DFT-PBEsol run on barium tetratitanate (Pmmn), temperature: 300 finished: largest principal value of the PBEsol BTE lattice thermal conductivity tensor at 300 K = 2.85 W/m·K, κ_l,avg (300 K, isotopically pure, BTE, PBEsol) = 1.91 W/m·K, 4ph share of the total scattering rate of heat-carrying phonons in a PBEsol phonon BTE calculation at 300 K = 12.4 %, mean free path at which the normalised cumulative κ_ph reaches 0.5 at 300 K in PBEsol BTE calculations = 1.3 nm, a-axis lattice thermal conductivity at 300 K (BTE, PBEsol) = 2.85 W/m·K, b-axis lattice thermal conductivity κ_lat at 300 K (PBEsol, phonon BTE) = 1.27 W/m·K [experiment: thermal conductivity 0.02 W/(cm K) (ceramic, 298 K)]
phonons alone in r²SCAN, at 300 K run on MoS3Ti (P21/m) finished: electron MFP at 300 K (r²SCAN, incl. SOC correction if any) = 2.8 nm, phonon-limited electrical resistivity at 300 K (r2SCAN, including any spin-orbit correction) = 105.43 micro-ohm cm
DFT-HSE06 run on Sc3Al5O12 (R-3) finished: calculated energy band gap = 6.4 eV
DFT-r2SCAN run on C3GaNb4 (P63/mmc) finished: clean-limit λ_L (r2SCAN, SOC-corrected where applicable) = 67 nm, clean-limit coherence length (r2SCAN, with any SOC correction) = 801 nm, product λ⟨ω²⟩ of EPC constant and mean square phonon frequency in r2SCAN, with any SOC correction = 695 meV², logarithmic moment ω_log of the Eliashberg spectral function at the r2SCAN level, after any spin-orbit correction = 28.6 meV
r²SCAN+rVV10 run on S5Sn2Tl2 (C2/c) finished: formation energy from the elements = -0.5 eV atom⁻¹
DFT-r2SCAN run on InSnTe (R-3m) finished: modulus of rigidity = 12 GPa, E-modulus = 30 GPa
DFT-r2SCAN run on CsCl-type AlSc finished: modulus of rigidity = 47 GPa, E-modulus = 119 GPa
DFT-HSE06 run on hexagonal rubidium hexafluoromanganate(IV) finished: calculated energy band gap = 5.9 eV
r²SCAN+U with independent particles and HSE06's gap, where absorption reaches 1 per μm run on CuFeO3 (R-3), gap: HSE06, wavelength: 589, thickness: 200 (remark: by direct transitions alone, 0.09 eV above the indirect gap) finished: photon energy at which the absorption coefficient reaches 1 μm⁻¹ = 1.82 eV
DFT-HSE06 run on Ag2GaInTe4 (I-4) finished: calculated minimum vertical gap between the valence and conduction bands = 1.12 eV [experiment: AgGa0.5In0.5Te2 (alloy, I-42d): band gap 1.14 eV (film, optical absorption)]
HSE06, of the electrons alone, at long wavelengths run on Al2Si2O7 (C2/m) finished: birefringence magnitude = 0.046, RI = 1.689 [experiment: Al2Si2O7 (high-pressure phase): refractive index 1.757 (at 589 nm, mean index, synthesised above about 100 kbar, possible OH content)]
DFT-r2SCAN run on K4O4Th(20-3) surface (C2/m) finished: specific surface energy = 0.3 J m⁻²
DFT-r2SCAN run on C2CoTa4(001) surface (Cmcm), spin-unpolarized finished: specific surface energy = 3.1 J m⁻²
r²SCAN+rVV10 run on BaGe7P12(02-21) surface (R-3) finished: specific surface energy = 0.9 J m⁻²
a fit to the RPA's screening (on r²SCAN's bands) run on Ga2SSi (I-42d) finished: reciprocal screening length = 1.21 Å⁻¹
DFT-r2SCAN run on As2BaO6 (P-31m) finished: ε_elec from r2SCAN = 3.32